formula  symmetry  case  functional  remark  calculated band gap [eV]  measured
CsRbCaH4  I4mm, no. 107  -  MGGAC  -  4.05  -
ordered CdBr0.5Cl2.5  C2, no. 5  -  GW (G0W0@HSE06)  -  6.01  -
HfZr2Se3Te3  P3m1, no. 156  at 1.5 GPa  rVV10  -  0.00  -
rock-salt ZrS  Fm-3m  -  rev-vdW-DF2  -  0.00  band gap 0 eV (NaCl type, a metal, no gap)
magnesium sulfate  Pmn21, no. 31  -  optB86b-vdW  -  5.87  -
La2Ti2GeO9  C2/m, no. 12  -  HSE06 hybrid DFT  -  4.35  -
InAl2As2Sb  Pm, no. 6  -  WC  doubtful: the gap is so narrow that the bands may be crossed or inverted  0.13  -
AgCu2AsTe4  I-42m, no. 121  -  HSE06 hybrid DFT  doubtful  0.29  -
LuCoC2  Amm2, no. 38  -  r2SCAN meta-GGA  -  0.00  band gap 0 eV (a metal, no gap)
Cu2Co2PtNi  P4/mmm, no. 123  -  r2SCAN meta-GGA  -  0.00  -
Nb2PtS4Se2  P3m1, no. 156  -  SCAN  -  0.00  -
strontium oxide  P63mc, no. 186  -  CAM-B3LYP  -  6.88  SrO (Fm-3m): band gap 5.8 eV
Ca2VN3  C2/c, no. 15  at the lattice parameters of Ca2NbN3  HSE06 hybrid DFT  -  1.40  -
PbSnSeTe  P21/m, no. 11  -  GW (G0W0@r2SCAN)  -  0.48  -
PdAuIn2  P4/mmm, no. 123  at the lattice parameters of PdNiIn2  HISS  -  0.00  -
magnesium metaphosphate  C2/m, no. 12  -  DFT (PBEsol)  -  4.98  -
magnesium oxide  -  -2% [001] uniaxial strain  GW (G0W0@HSE06)  -  8.29  unstrained MgO (magnesia, Fm-3m): band gap 7.8 eV
Be2Hg4TeSe5  Cm  -4.5% biaxial strain in the (001) plane  HSE06 hybrid DFT  -  0.92  -
Mg2SeI2  P-3m1, no. 164  -  r2SCAN+D3(BJ)  -  3.05  -
SnPb2Se3  P-3m1, no. 164  -  r2SCAN+rVV10  -  0.24  SnPb2Se3 (alloy, Fm-3m): band gap 0.1 eV (film, doped, 2 K, infrared Landau-level magneto-spectroscopy)
La2Sc  Cmcm, no. 63  -  r2SCAN+SOC  -  0.00  -
SrCaZn2Cl8  I-4, no. 82  [001]–[110] shear strain: +1.8%  HSE06 hybrid DFT  -  5.94  -
Zr2CoAs4  P-4m2  -  DFT (PBEsol)  -  0.00  -
MgGa2SiN4  I-42m, no. 121  +3% equibiaxial strain in (001), other strain components zero  DFT-LDA  -  2.39  -
hafnium oxide  Pca21, no. 29  -4.5% [001] uniaxial strain, lateral dimensions fixed  GW (G0W0@r2SCAN)  -  6.33  unstrained HfO2 (monoclinic, P21/c): band gap 5.7 eV
β-mercury sulfide  F-43m, no. 216  +0.5% [001] uniaxial strain  PBEsol+D3  -  0.00  HgS (F-43m): optical gap 0.54 eV (film, absorption edge from transmission and reflection)
Ge5Si  P21, no. 4  -  HSE12s+SOC  -  1.04  -
Sn2AsI  R-3m, no. 166  -  HSEsol  -  0.00  -
MgPbCdO2ICl  Cm, no. 8  -  HSE06 hybrid DFT  -  3.76  -
Li3AlP2  Ibam, no. 72  -  r2SCAN+SOC  -  1.88  Li3AlP2 (Cmce): band gap 2.45 eV (powder, UV-Vis reflectance)
ordered GaP0.8Sb0.2  R3m, no. 160  at 3 GPa  HISS+SOC  -  0.61  -
K2CdSiO4  I-4  -  DD-r2SCANH  -  6.38  -